According to HSE06 hybrid DFT, Zr₄CN₃ in R3̄m has a volume per atom of 12.1 Å³/atom.
According to HSE06 hybrid DFT, CaMgRh2N2 in Fmmm has a volume per atom of 14.4 Å³/atom.
At the DFT-LDA level, Ca₂O₂Br₂Cl in Cm shows a volume per atom of 21.0 Å³/atom.
According to PET-OMat-S (machine-learned potential), inverse Heusler Fe₂CoSi has a volume per atom of 11.0 Å³/atom.
According to HSE06+D3(BJ), SiP in R3̄m (pressure: 4.5 GPa) has a volume per atom of 17.8 Å³/atom. In experiments on SiP (Cmc21) at ambient pressure, the volume is 20.64 Å³/atom (293 K, diffraction).
According to optB86b-vdW, AgSc2AsSe2 in I-4m2 (+2% uniaxial strain along [100]) has a volume per atom of 27.5 Å³/atom.
At the SevenNet-l3i5 (machine-learned potential) level, V2WNb2 in R-3m shows a volume per atom of 15.8 Å³/atom.
At the r2SCAN meta-GGA level, intermetallic MgNi₂Ga in P4/mmm shows a volume per atom of 12.6 Å³/atom.
According to SCAN+rVV10, ZrSn2S4Se2 in Cm has a volume per atom of 24.5 Å³/atom.
According to r2SCAN+rVV10, antiperovskite Lu3InN in Pm-3m has a volume per atom of 19.9 Å³/atom. In the lab, it shows a volume of 20.39 Å³/atom (diffraction).
At the HSE06 hybrid DFT level, AuInTe2 in P1 (+1.6% biaxial strain in the (001) plane) shows a volume per atom of 34.0 Å³/atom.
At the r2SCAN meta-GGA level, intermetallic Sr₆Ag₃AlSn₂ in C2 shows a volume per atom of 33.2 Å³/atom.
At the PET-OMAD-S+D3(BJ) (machine-learned potential) level, stishovite (SiO₂) (-3% [100] uniaxial strain) shows a volume per atom of 7.7 Å³/atom. When unstrained SiO2 (P42/mnm) is measured, the volume is 7.77 Å³/atom (300 K, diffraction).
According to rev-vdW-DF2, TeBiBr in P3m1 has a volume per atom of 35.0 Å³/atom.
At the r2SCAN meta-GGA level, the cadmium mercury zinc selenide CdHg₃Zn₂Se₆ in P3m1 shows a volume per atom of 27.1 Å³/atom.
At the r2SCAN meta-GGA level, Cu2FeBr4 in I-42m shows a volume per atom of 25.7 Å³/atom.
According to WC, ordered Sn₀.₁₂₅Ge₀.₁₂₅Si₀.₇₅ in Pm has a volume per atom of 21.9 Å³/atom.
According to PET-OMat-S (machine-learned potential), the sodium cadmium gallium selenide NaCd₂GaSe₄ in I4̄ has a volume per atom of 28.9 Å³/atom.
According to DFT (PBEsol), ordered MgHfAs₀.₅P₁.₅ in Pm (pressure: 1.5 GPa) has a volume per atom of 18.4 Å³/atom.
At the HSE06 hybrid DFT level, ordered Si₀.₁Ge₀.₉ in I4̄m2 shows a volume per atom of 22.6 Å³/atom.
At the r2SCAN meta-GGA level, Ba4CoCuO6 in C2/m shows a volume per atom of 17.4 Å³/atom.
According to HSE06 hybrid DFT, ZrGeO₄ in Cmmm (+1.5% isotropic strain within the (001) plane) has a volume per atom of 11.3 Å³/atom. Measurements on unstrained ZrGeO4 (I41/a) find a volume of 10.41 Å³/atom (diffraction).
At the DFT-LDA level, polar orthorhombic HfO₂ in Pca2₁ (pressure: 5 GPa) shows a volume per atom of 10.4 Å³/atom. As measured, HfO2 (P21/c) at ambient pressure has a volume of 11.53 Å³/atom (diffraction).
According to BEEF-vdW, Ge2N2O in Cmc21 (-2% uniaxial strain along [010]) has a volume per atom of 14.0 Å³/atom. Experimentally, unstrained Ge2N2O (Cmc21) has a volume of 13.68 Å³/atom (diffraction).